Simulation summary

According to rVV10, C2 Fe1 N2 S2 in P$\bar{1}$ (biaxially strained by +1.6% in the (001) plane, cell otherwise fixed) has a maximum atom-resolved spin moment of 1.615 μB, an energy difference ΔE with respect to the unstrained lattice of 2.971 meV/atom and an average in-plane normal stress (+ tensile, − compressive) of 1.844 GPa. Measurements on unstrained C2 Fe1 N2 S2 (C2/m) find an ordered moment of 4.95 μB (for Fe, 10 K, neutron powder diffraction).
At the r2SCAN meta-GGA level, Hf3 O8 V1 in P$\bar{4}$m2 shows a maximum atom-resolved spin moment of 1.115 μB.
At the LDA+U level, Mn1 P1 S3 in C2/m (uniaxial strain ε = +1.5% along [010]) shows a maximum atom-resolved spin moment of 4.348 μB. As measured, unstrained Mn1 P1 S3 (monoclinic layered, antiferromagnetic, C2/m) has an ordered moment of 4.43 μB (for Mn, neutron powder diffraction).
According to DFT (PBEsol), Al1 Fe2 Mn1 in I4/mmm (under 12 GPa pressure) has a maximum atom-resolved spin moment of 2.047 μB.
At the PBE+U level, Co2 Fe3 Mn1 O8 in R$\bar{3}$m shows a maximum atom-resolved spin moment of 4.280 μB.
At the r2SCAN meta-GGA level, CaMnSi3O8 in Pc shows a maximum atom-resolved spin moment of 4.520 μB.
According to PBE+U, O9 Rb1 Si3 V1 in P$\bar{6}$c2 has a maximum atom-resolved spin moment of 0.000 μB.
At the r2SCAN+rVV10 level, Ca1 Mn2 O12 Si4 in C2 (remark: doubtful: differences from other cells or methods may come from unequal k-meshes, smearings or other settings) shows a maximum atom-resolved spin moment of 3.287 μB.